{"formula": "HLiSeZn", "sg": "R-3m, #166", "xc": "PET-OMAD-S (machine-learned potential)", "bulk elastic modulus [GPa]": 35}
{"formula": "Cr3Ga4Mn4Mo4W", "sg": "P-43m, #215", "xc": "PBEsol+DMFT", "highest long-lived on-site d-electron moment in the paramagnetic (PM) phase [Bohr magnetons]": 1.280, "largest instantaneous d-electron local moment [Bohr magnetons]": 2.352, "quasiparticle mass enhancement 1/Z": 2.161}
{"formula": "BiO6Pb2Ta", "sg": "P4/mmm, #123", "case": "under an applied pressure of 2 GPa", "xc": "DFT (r2SCAN)", "relative volume change [%]": -1.540}
{"formula": "V4TiC5", "sg": "R-3m", "case": "at 6 GPa", "xc": "DFT (r2SCAN)", "mean atomic volume [Å3/atom]": 9}
{"formula": "chalcopyrite As2GeMg", "case": "biaxially strained by +2.4% in the (100) plane, cell otherwise fixed", "xc": "DFT (r2SCAN)", "hole conductivity effective mass (directional harmonic mean) [m₀]": 0.173, "strain energy [meV per atom]": 10.88, "average in-plane stress (tensile positive) [GPa]": 2.869}
{"formula": "Ba2O7Sb2", "sg": "C2/m, #12", "xc": "DFT (r2SCAN)", "remark": "doubtful", "formation energy from the elements [eV/atom]": -2.1}
{"formula": "Ga4P3Bi", "sg": "I-42m", "xc": "DD-RSH-CAM", "theoretical lowest direct band-gap energy E_dir [eV]": 1.025}
{"formula": "NiNb2O6", "sg": "P42/mnm", "xc": "DFT (PBEsol)", "formation energy from the elements [eV/atom]": -2.3}
{"formula": "C2H5Cl", "sg": "P21/c", "case": "at 1 GPa", "xc": "r2SCAN+D4", "theoretical lowest direct band-gap energy E_dir [eV]": 6.041}
{"formula": "GeW", "sg": "P4/nmm, #129", "xc": "DFT (PBEsol)", "remark": "doubtful: differences from other cells or methods may come from unequal k-meshes, smearings or other settings", "stiffness matrix element C44 [GPa]": 191.4}
{"formula": "CuInBr4", "sg": "C2/m", "xc": "r2SCAN+D3(BJ)", "mean atomic volume [Å3/atom]": 27}
{"formula": "Mg2O6SiZr", "sg": "R3, #146", "xc": "DFT (PBEsol)", "lowest Γ-point phonon frequency excluding acoustic modes (imaginary reported as negative) [cm^-1]": 209.9, "average electronic part of the relative permittivity": 3.942, "static refractive index n(0) averaged over directions": 1.985, "Δn (ne − no)": -0.005}
{"formula": "Mn2MoNiO6", "sg": "R3, #146", "case": "under an applied pressure of 6 GPa", "xc": "DFT (r2SCAN)", "remark": "doubtful", "theoretical Eg [eV]": 0.0}
{"formula": "C6H16Al2Cl4N2", "sg": "P-1, #2", "case": "ε_[010] = +0.5%, uniaxial", "xc": "HSE06+D3", "cell parameter a [Å]": 6.742, "lattice constant b [Å]": 7.364, "c [Å]": 8.087, "density [g/cc]": 1.507, "mean distance to the closest neighbouring atom [Å]": 1.309, "shortest Cl–neighbor distance in the first coordination shell [Å]": 2.113}
{"formula": "CH5NO2", "sg": "Pc", "xc": "DD-RSH-CAM", "theoretical lowest direct band-gap energy E_dir [eV]": 10.31}
{"formula": "C3Nb5Se6Ta", "sg": "Cm, #8", "xc": "HSE03", "N(E) within ~0.4 eV of EF [states/eV per atom]": 0.210}
{"formula": "LiVSe2", "sg": "R3m", "case": "-0.75% biaxial strain in the (0001) plane", "xc": "PET-OMAD-S (machine-learned potential)", "strain energy [meV per atom]": 1.160, "average in-plane stress (tensile positive) [GPa]": -1.528}
{"formula": "CHf2N4", "sg": "P-3m1, #164", "case": "(0001)-plane biaxial strain: +3%", "xc": "hybrid DFT (HSE06)", "cell parameter a [Å]": 3.626, "c [Å]": 7.868, "density [g/cc]": 7.876, "mean distance to the closest neighbouring atom [Å]": 1.731, "shortest Hf–neighbor distance in the first coordination shell [Å]": 2.111, "longest Hf bond length in the first coordination shell [Å]": 2.137}
{"formula": "Fe3Se2Sn", "sg": "P6_3/mmc, #194", "xc": "DFT (LDA)", "stiffness matrix element C13 [GPa]": 12.70, "stiffness matrix element C33 [GPa]": 44.33, "stiffness matrix element C44 [GPa]": 12.92, "maximum atom-resolved spin moment [Bohr magnetons]": 2.506, "magnetocrystalline anisotropy energy (MAE, easy axis positive) [meV per atom]": 0.145, "K_MCA (> 0 for an easy axis) [MJ/m³]": 1.333}
{"formula": "stannite Cu2ZnGeS4", "sg": "I-42m", "xc": "N12", "mean atomic volume [Å3/atom]": 18}
{"formula": "SeSnTeZn", "sg": "P3m1, #156", "xc": "rVV10", "formation energy from the elements [eV/atom]": -0.3}
{"formula": "orthorhombic perovskite GeMgO3", "xc": "MACE-MPA-0+D3(BJ) (machine-learned potential)", "remark": "without LO-TO splitting", "ω_max(Γ) [cm^-1]": 730, "measured": "GeMgO3 (R-3): highest zone-centre phonon 722 cm⁻¹ (powder, Raman and infrared spectroscopy)"}
{"formula": "In2SnGeGa2Se6", "sg": "Amm2", "case": "+1.5% biaxial strain in the (001) plane", "xc": "HSE12s", "theoretical Eg [eV]": 0.0}
{"formula": "LaHBrI", "sg": "P-3m1", "xc": "HSE06+D3(BJ)", "formation energy from the elements [eV/atom]": -1.9}